PBEsol gives NaSr2LaSe4 [P2/m] (-1.5% biaxial strain in the (001) plane, other dimensions held) a total (electronic + ionic) dielectric constant of 13.
r2SCAN predicts that BiLi2NaI6 [R3] (+1.5% biaxial strain in the (0001) plane) has a total (electronic + ionic) dielectric constant of 15.
PBEsol gives rhombohedral NbKO3 (+1.5% uniaxial strain along [1-100], other dimensions held) a total (electronic + ionic) dielectric constant of 39. As measured, unstrained NbKO3 (Amm2) has a static permittivity of 1000 (component relevant to r42).
PBEsol predicts that Al3Ga2As5 [Cm] (at 2 GPa) has a total (electronic + ionic) dielectric constant of 13.
r2SCAN predicts that SnMgSiO5 [Cc] has a total (electronic + ionic) dielectric constant of 8.
r2SCAN gives Zr3GeO8 [I-42m] (+0.75% shear strain between [001] and [110]) a total (electronic + ionic) dielectric constant of 23.
r2SCAN+D3(BJ)-ATM predicts that AgNaK2O2 [P-4m2] (remark: doubtful) has a total (electronic + ionic) dielectric constant of 16.
PBEsol predicts that Ca2BaCs2Se4 [C2/m] has a total (electronic + ionic) dielectric constant of 11.
r2SCAN+D3(BJ) predicts that SnGaAgO4 [I-4] (remark: doubtful) has a total (electronic + ionic) dielectric constant of 8.
r2SCAN+D3(BJ) gives ilmenite-type ZnSiO3 [R-3] (at 5 GPa) a total (electronic + ionic) dielectric constant of 11.
PBEsol predicts that Ca2NI [P6_3/mmc] (at 1.5 GPa) has a total (electronic + ionic) dielectric constant of 14.
PBEsol gives CaIrO3-type MgGeO3 (+1% biaxial strain in the (100) plane) a total (electronic + ionic) dielectric constant of 26. Experimentally, unstrained MgGeO3 (Pbca) has a static permittivity of 6.8 (polycrystal, microwave dielectric measurement).
r2SCAN gives β-Y2Si2O7 [C2/m] a total (electronic + ionic) dielectric constant of 9.
r2SCAN gives CdMg3TeS3 [R3m] (+0.5% uniaxial strain along [11-20]) a total (electronic + ionic) dielectric constant of 7.
r2SCAN predicts that BiCaBO4 [C2/m] has a total (electronic + ionic) dielectric constant of 20.
PBEsol gives W2MoN6 [C222] (remark: doubtful) a total (electronic + ionic) dielectric constant of 30.
r2SCAN gives Ir2SbAsSe2 [P2_1] (-0.75% uniaxial strain along [001]) a total (electronic + ionic) dielectric constant of 20.
r2SCAN gives PbMg2Se4 [I-42m] (remark: doubtful) a total (electronic + ionic) dielectric constant of 10.
PBEsol predicts that Lu2MgGeO6 [R3] (on the lattice of MgIn2GeO6) has a total (electronic + ionic) dielectric constant of 13.
r2SCAN predicts that Li2S [Pnma] (-1% biaxial strain in the (100) plane) has a total (electronic + ionic) dielectric constant of 14.
PBEsol gives bridgmanite (MgSiO3) [Pnma] a total (electronic + ionic) dielectric constant of 17. Experiment gives MgSiO3 (phase not stated) a static permittivity of 6 (ceramic, at 1 MHz).
SOGGA gives IrRbS2 [R-3m] a total (electronic + ionic) dielectric constant of 11.
PBEsol gives LiAlSiSe4 [I-4] a total (electronic + ionic) dielectric constant of 8.
PBEsol gives BeCsSb [P-6m2] (remark: doubtful) a total (electronic + ionic) dielectric constant of 11.